According to MACE-MPA-0 (machine-learned potential), FeIr7 (Fm-3m) (remark: not the ground state) has a shear modulus (Hill average) of 214.0 GPa, a Young's modulus (Hill average) of 539.2 GPa, an elastic constant C11 of 603.1 GPa, an elastic constant C12 of 259.2 GPa, an elastic constant C44 of 247.8 GPa and a Poisson's ratio (Hill average) of 0.260.
At the r²SCAN level, Nb2IrCo (R-3m) shows a volume of 15.6 Å³ per atom.
At the r2SCAN+D3(BJ)-ATM level, Ge2C3 (Imma) shows a formation energy of 0.61 eV per atom.
At the HSE level, In2B3AsSb4 (R3m) (remark: doubtful: it includes the strain energy of another functional's geometry) shows a formation energy of 0.31 eV per atom.
According to r2SCAN+rVV10, MnFe8Pt2Pd (Amm2) (remark: not the ground state) has a spin polarisation near the Fermi level of -64.51 % and a largest spin moment on one atom of 3.851 μB.
According to r²SCAN, stannic sulfide (SnS2) (Fd-3m) has a lattice constant a of 10.43 Å, a density of 4.281 g/cm³ and a mean distance to the nearest neighbour of 2.577 Å. When SnS2 (P-3m1) is measured, the density is 4.49 g/cm³.
At the HSE level, triclinic bismuth orthoniobate (+0.5% biaxial strain in the (010) plane) shows a calculated band gap of 3.88 eV. When unstrained BiNbO4 (P-1) is measured, the band gap is 3.36 eV (powder, diffuse reflectance).
At the B3PW91 level, Zn3ScInSe6 (R3) shows a calculated band gap of 2.79 eV.